Calculated properties

Crystal, Symmetry, Case, expt., Theory, Remark, Result
rock-salt indium(III) phosphide, -, (110) plane strained biaxially by +0.5%, "unstrained InP (zinc blende (B3), F-43m): highest zone-centre phonon = 306.9 cm⁻¹ (confocal micro-Raman)", GFN1-xTB (tight binding), without LO-TO splitting, maximum zone-center phonon frequency (no LO-TO splitting) 238 cm^-1
MgZn₄HgSe₄Te₂, "Cm, #8", -, -, WC, doubtful: it includes the strain energy of another functional's geometry, ΔE_mix vs. P31m MgZn₅Se₄Te₂ and P31m MgHg₅Se₄Te₂ 5.031 meV per atom